First-principles data

Task: estimate the r2SCAN result for trigonal BaHfV<sub>2</sub>O<sub>8</sub> (space group P-3m1) (+1% (10-10) biaxial strain) (remark: without LO-TO splitting).
Answer: highest zone-center phonon 986 cm-1

Q: What does HISS give for delta-Al<sub>3</sub>Ni<sub>2</sub> (ε_[11-20] = -1%, uniaxial) (remark: without LO-TO splitting)?
A: The highest zone-center phonon is 383 cm-1.

Task: estimate the r2SCAN result for monoclinic Ca<sub>2</sub>AuGa<sub>3</sub> (space group Cm) (ε_[001] = -2.4%, uniaxial) (remark: without LO-TO splitting).
Answer: highest zone-center phonon 224 cm-1

As measured, S (orthorhombic (rhombic), Fddd) has a highest zone-centre phonon of 473 cm⁻¹ (polycrystal, 300 K, Raman-active Ag internal mode, Raman scattering).
Q: What does rVV10 give for orthorhombic S (space group Cmcm) (remark: doubtful: it relaxed to a cell whose proportions differ from the given one's by over 8%; without LO-TO splitting)?
A: The highest zone-center phonon is 696 cm-1.

Task: estimate the r2SCAN result for trigonal Hg<sub>3</sub>SnS<sub>2</sub>Te<sub>2</sub> (space group P3m1) (at p = 6 GPa) (remark: without LO-TO splitting).
Answer: highest zone-center phonon 268 cm-1

Q: What does GAM give for alpha-ThSi2-type LaSi<sub>2</sub> (remark: doubtful: it relaxed to a cell whose proportions differ from the given one's by over 8%; without LO-TO splitting)?
A: The highest zone-center phonon is 448 cm-1.

Task: estimate the PBEsol result for Na2HfCl2Br4 (space group C2/m) (remark: without LO-TO splitting).
Answer: highest zone-center phonon 287 cm-1

In the lab, KTaO3 (Pm-3m) shows a highest zone-centre phonon of 543 cm⁻¹ (powder, 300 K, infrared reflectivity).
Task: estimate the r2SCAN result for cubic KTaO<sub>3</sub> (space group Pm-3m) (input structure in space group P4mm) (remark: without LO-TO splitting).
Answer: highest zone-center phonon 536 cm-1

Task: estimate the r2SCAN result for orthorhombic SrLaNaSSe2 (space group Cmcm, No. 63) (cell parameters taken from SrLaAgSSe2) (remark: without LO-TO splitting).
Answer: highest zone-center phonon 312 cm-1

Q: What does PBEsol give for rhombohedral PbSnS<sub>2</sub> (space group R3m) (remark: without LO-TO splitting)?
A: The highest zone-center phonon is 233 cm-1.

Q: What does HSE06 give for TaCrC (space group P3m1) (+1.5% biaxial strain in the (11-20) plane) (remark: without LO-TO splitting)?
A: The highest zone-center phonon is 674 cm-1.

Experiment gives Mg2Si (Fm-3m) a highest zone-centre phonon of 267 cm⁻¹ (at 300 K).
Q: What does PBEsol+D3(BJ) give for Mg2Si (space group Fm-3m) (remark: without LO-TO splitting)?
A: The highest zone-center phonon is 304 cm-1.

Q: What does LDA give for rhombohedral GeSbTe<sub>3</sub> (space group R-3) (remark: without LO-TO splitting)?
A: The highest zone-center phonon is 285 cm-1.

Q: What does HSE06 give for Hf3NbNi2 (space group Fmm2) (remark: without LO-TO splitting)?
A: The highest zone-center phonon is 256 cm-1.

Task: estimate the r2SCAN result for layered hexagonal MgMoN<sub>2</sub> (ε_[0001] = +2%, uniaxial) (remark: without LO-TO splitting).
Answer: highest zone-center phonon 777 cm-1

Task: estimate the PBEsol result for monoclinic GeSi<sub>3</sub>O<sub>8</sub> (space group C2/m) (remark: without LO-TO splitting).
Answer: highest zone-center phonon 898 cm-1

Task: estimate the rVV10 result for SnAs2Se4 (space group R-3m) (remark: without LO-TO splitting).
Answer: highest zone-center phonon 209 cm-1

Q: What does r2SCAN give for orthorhombic Ca<sub>2</sub>HgF<sub>6</sub> (space group Immm) (-1.2% (001) biaxial strain) (remark: without LO-TO splitting)?
A: The highest zone-center phonon is 385 cm-1.

Q: What does PBEsol give for tetragonal K<sub>4</sub>Sr<sub>4</sub>AsPBi<sub>2</sub> (space group I4mm) (remark: without LO-TO splitting)?
A: The highest zone-center phonon is 190 cm-1.

Task: estimate the r²SCAN+D3(BJ) result for orthorhombic AuF<sub>2</sub> (space group Cmce) (+2% uniaxial deformation along [001], cell otherwise fixed) (remark: without LO-TO splitting).
Answer: highest zone-center phonon 489 cm-1

Task: estimate the HSEsol result for hexagonal ZrAl<sub>2</sub> (space group P6/mmm) (ε_[1-100] = -1.5%, uniaxial) (remark: without LO-TO splitting).
Answer: highest zone-center phonon 434 cm-1

Task: estimate the r2SCAN result for layered LiMoO<sub>2</sub> (space group R-3m) (at p = 4 GPa) (remark: without LO-TO splitting).
Answer: highest zone-center phonon 674 cm-1

Task: estimate the vdW-DF2 result for tetragonal Ba<sub>2</sub>CoAgC (space group P4/mmm) (at p = 3 GPa) (remark: without LO-TO splitting).
Answer: highest zone-center phonon 607 cm-1

In the lab, Cu2O (Pn-3m) shows a highest zone-centre phonon of 605 cm⁻¹ (cuprite, single crystal, infrared reflectance with Kramers-Kronig transformation).
Q: What does PBEsol give for cuprite (Cu<sub>2</sub>O) (remark: without LO-TO splitting)?
A: The highest zone-center phonon is 651 cm-1.

Task: estimate the PBEsol result for monoclinic HgAlSeBr (space group Cm) (remark: without LO-TO splitting).
Answer: highest zone-center phonon 494 cm-1

Task: estimate the PBEsol result for monoclinic LaHgHfP<sub>3</sub> (space group P2<sub>1</sub>/m) (remark: without LO-TO splitting).
Answer: highest zone-center phonon 351 cm-1

Task: estimate the PBEsol result for monoclinic Y<sub>4</sub>SbP<sub>2</sub>Se (space group P2/m) (remark: without LO-TO splitting).
Answer: highest zone-center phonon 298 cm-1

Task: estimate the rVV10 result for orthorhombic TeSe<sub>3</sub>O<sub>8</sub> (space group Ama2) (remark: without LO-TO splitting).
Answer: highest zone-center phonon 834 cm-1

Task: estimate the vdW-DF3-opt1 result for orthorhombic Mg<sub>2</sub>PdO<sub>4</sub> (space group Cmmm) (remark: without LO-TO splitting).
Answer: highest zone-center phonon 589 cm-1

Task: estimate the PBEsol result for orthorhombic AgAlSeTe (space group I2<sub>1</sub>2<sub>1</sub>2<sub>1</sub>) (remark: without LO-TO splitting).
Answer: highest zone-center phonon 338 cm-1

Experiment gives unstrained TiS3 (P21/m) a highest zone-centre phonon of 559 cm⁻¹ (Ag diatomic S-S stretch, Raman).
Q: What does r²SCAN+D3(BJ) give for orthorhombic TiS<sub>3</sub> (space group Cmcm) (-0.75% (010) biaxial strain) (remark: without LO-TO splitting)?
A: The highest zone-center phonon is 570 cm-1.

Q: What does r2SCAN give for YGe3 (space group Cmcm) (+2.4% biaxial strain in the (010) plane, other dimensions held) (remark: without LO-TO splitting)?
A: The highest zone-center phonon is 250 cm-1.